Computed values

Cd1 Hg1 Se8 Si2 Tl4 (P4̄2m, tetragonal) was studied in PET-OMat-S (machine-learned potential), where its energy of formation equals -0.45 eV/atom.
Within rev-vdW-DF2, Mg1 O6 Sn5 (P4mm, tetragonal) (at a pressure of 4.5 GPa) is found to have a calculated smallest direct gap of 1.527 eV.
Within HSE06 hybrid DFT, As1 Li1 Mg1 Pt1 (F4̄3m, cubic) is found to have a bulk modulus of 101 GPa.
Within r2SCAN meta-GGA, Cu3 Ti2 (I4/mmm, tetragonal) is found to have a volume of 13.7 Å³/atom. When Cu3 Ti2 (I4/mmm) is measured, the volume is 13.77 Å³/atom (diffraction).
Within PBEsol+SOC, Bi1 Ir1 La1 O6 (P3̄1c, trigonal) is found to have a largest spin moment on one atom of 0.030 μB.
ordered GeSe₀.₂₅Te₀.₇₅ (Cm, monoclinic) (+1.8% shear deformation between [010] and [001]) was studied in r2SCAN-L, where its calculated band gap equals 0.45 eV.
Al2 C1 In1 (P6₃/mmc, hexagonal) was studied in r2SCAN meta-GGA, where its bulk modulus equals 109 GPa.
Within r2SCAN meta-GGA, TiSi2-type titanium digermanide (uniaxial strain ∥ [100]: +2%) is found to have a lattice constant a of 5.146 Å, a lattice constant b of 8.620 Å, a lattice constant c of 8.691 Å, a density of 6.655 g/cm³, a mean distance to the nearest neighbour of 2.618 Å and a shortest distance from Ge to its first shell of neighbours of 2.618 Å. In the lab, TiGe2 (Fddd) shows a = 8.611, b = 5.031, c = 8.789 Å (powder XRD, on the paper's own axes). In the lab, unstrained TiGe2 (TiSi2 type, Fddd) shows a density of 6.69 g/cm³ (X-ray).
Within BEEF-vdW, Ga2 In1 Se4 (P4̄2m, tetragonal) (-1.2% biaxial strain parallel to (100)) is found to have a volume of 29.3 Å³/atom.
Within r2SCAN meta-GGA, Pb4 Se1 Sn4 Te7 (R3m, rhombohedral) is found to have a volume of 32.9 Å³/atom.
Pd2 S1 (P6₃/mmc, hexagonal) was studied in DFT-LDA (remark: doubtful: it includes the strain energy of another functional's geometry), where its energy of formation equals -0.26 eV/atom.
Fe1 Ni4 Pt2 (C2/m, monoclinic) was studied in HSE06 hybrid DFT, where its net moment equals 1.06 μB/atom.